Simulation summary

Formula & Symmetry & System & Theory & Result & observed \\
\hline
MoTi2ZrN2 & No. 10 & neutral titanium-on-molybdenum antisite defect, 24-atom cell & r²SCAN & mean density of states in a window of roughly ±0.4 eV centred on EF 0.492 states/eV per atom & - \\
L12 Rh3Nb & - & - & revTPSS & mean density of states in a window of roughly ±0.4 eV centred on EF 0.610 states/eV per atom & - \\
Cu4PdNb & No. 216 & - & optB88-vdW & mean density of states in a window of roughly ±0.4 eV centred on EF 0.554 states/eV per atom & - \\
Heusler FeCo2Si & - & - & r²SCAN & mean density of states in a window of roughly ±0.4 eV centred on EF 0.348 states/eV per atom; maximum local spin moment 3.081 μ_B & ordered moment = 2.6 μB (L2_1 full Heusler, for Fe, 300 K, XMCD at L2) \\
Zr4ScSe8 & No. 166 & neutral zirconium-on-selenium antisite defect (4-fold site), 26-atom cell & mBEEF & mean density of states in a window of roughly ±0.4 eV centred on EF 0.456 states/eV per atom & - \\
AgRh4La2As3 & No. 21 & platinum replacing rhodium (site 2 of 3), 1 in 12 & HSE06 & mean density of states in a window of roughly ±0.4 eV centred on EF 0.373 states/eV per atom & - \\
Sn4MoNb & No. 140 & - & HISS & mean density of states in a window of roughly ±0.4 eV centred on EF 0.422 states/eV per atom & - \\
Ti2HfC & No. 65 & neutral hafnium monovacancy, 36-atom cell & r²SCAN & mean density of states in a window of roughly ±0.4 eV centred on EF 0.840 states/eV per atom & - \\
Ti4W4C5 & R3m & P substituting for C (site 2 of 3), 1 in 10 & r²SCAN & mean density of states in a window of roughly ±0.4 eV centred on EF 0.446 states/eV per atom & - \\
Ga6Ni4Y & No. 187 & neutral nickel monovacancy (8-fold site), 33-atom cell & MS-PBEl & mean density of states in a window of roughly ±0.4 eV centred on EF 0.383 states/eV per atom & - \\
Al3Ru2 & No. 139 & germanium replacing ruthenium, 1 in 10 & PBEsol & mean density of states in a window of roughly ±0.4 eV centred on EF 0.317 states/eV per atom & - \\
Pt2AuSn4 & R-3m & Al substituting for Sn (6-fold site), 1 in 16 & PBEsol & mean density of states in a window of roughly ±0.4 eV centred on EF 0.340 states/eV per atom & - \\
Al2TaTi3N2 & No. 156 & neutral aluminum monovacancy (next to 6 Al and 6 Ti), 32-atom cell & HSE06 & mean density of states in a window of roughly ±0.4 eV centred on EF 0.384 states/eV per atom & - \\
Nb3Mn8Ir & P3m1 & neutral Nb vacancy (next to 1 Ir, 12 Mn and 3 Nb), 36-atom cell & SOGGA & mean density of states in a window of roughly ±0.4 eV centred on EF 1.257 states/eV per atom & - \\
WNbS4 & No. 160 & arsenic replacing sulfur (site 3 of 8), 1 in 24 & r²SCAN & mean density of states in a window of roughly ±0.4 eV centred on EF 0.375 states/eV per atom & - \\
PdTa2S6 & No. 12 & ruthenium replacing tantalum, 1 in 6 & vdW-DF2 & mean density of states in a window of roughly ±0.4 eV centred on EF 0.239 states/eV per atom & - \\
ordered Ni2Ge0.75Si0.25 & No. 44 & neutral nickel monovacancy (site 1 of 5), 36-atom cell & HSE06 & mean density of states in a window of roughly ±0.4 eV centred on EF 0.379 states/eV per atom & - \\
Ga8Co4Y & No. 139 & neutral gallium monovacancy (14-fold site), 26-atom cell & LDA & mean density of states in a window of roughly ±0.4 eV centred on EF 0.706 states/eV per atom & - \\
cubic MoC & Fm-3m & - & LAK & mean density of states in a window of roughly ±0.4 eV centred on EF 0.624 states/eV per atom & - \\
Zn3Fe3Sc6BC2 & No. 12 & - & r²SCAN & mean density of states in a window of roughly ±0.4 eV centred on EF 0.423 states/eV per atom; Sc2FeZnC–Sc2FeZnB mixing energy (P4/mmm endmembers as reference) 8.648 meV per atom & - \\
Sc2IrInO8 & Cmmm & neutral Ir-on-Sc antisite, 24-atom cell & r²SCAN+rVV10 & mean density of states in a window of roughly ±0.4 eV centred on EF 0.471 states/eV per atom & - \\
HfZrAu2 & P4mm & neutral Au vacancy (next to 8 Au, 2 Hf and 4 Zr), 32-atom cell & r²SCAN & mean density of states in a window of roughly ±0.4 eV centred on EF 0.511 states/eV per atom & - \\
GaZnY & No. 186 & gold replacing zinc, 1 in 8 & HSE06 & mean density of states in a window of roughly ±0.4 eV centred on EF 0.223 states/eV per atom & - \\
AuBe12 & No. 139 & neutral beryllium monovacancy (site 2 of 3), 52-atom cell & v2-sregTM & mean density of states in a window of roughly ±0.4 eV centred on EF 0.216 states/eV per atom & - \\
RuIrSr4O8 & No. 65 & - & BLYP & mean density of states in a window of roughly ±0.4 eV centred on EF 0.380 states/eV per atom; spin polarization near the Fermi level -7.73 %; maximum local spin moment 1.183 μ_B & - \\
fluorite-type Sn2Pt & No. 225 & - & LDA & mean density of states in a window of roughly ±0.4 eV centred on EF 0.380 states/eV per atom & - \\
Ti6BSb2 & No. 189 & hafnium replacing titanium (14-fold site), 1 in 18 & HSE06 & mean density of states in a window of roughly ±0.4 eV centred on EF 0.323 states/eV per atom & - \\
VTiN & No. 156 & neutral titanium monovacancy, 27-atom cell & HSE06 & mean density of states in a window of roughly ±0.4 eV centred on EF 0.291 states/eV per atom & - \\
ZrWN2 & P-6m2 & - & optB88-vdW & mean density of states in a window of roughly ±0.4 eV centred on EF 0.385 states/eV per atom & - \\
AlIrLa & No. 62 & - & r²SCAN & mean density of states in a window of roughly ±0.4 eV centred on EF 0.567 states/eV per atom & - \\
Sc5PSe4 & No. 87 & chlorine replacing selenium, 1 in 12 & PBEsol & mean density of states in a window of roughly ±0.4 eV centred on EF 0.513 states/eV per atom & - \\
HfScN & No. 156 & neutral hafnium monovacancy, 27-atom cell & PBEsol & mean density of states in a window of roughly ±0.4 eV centred on EF 0.749 states/eV per atom & - \\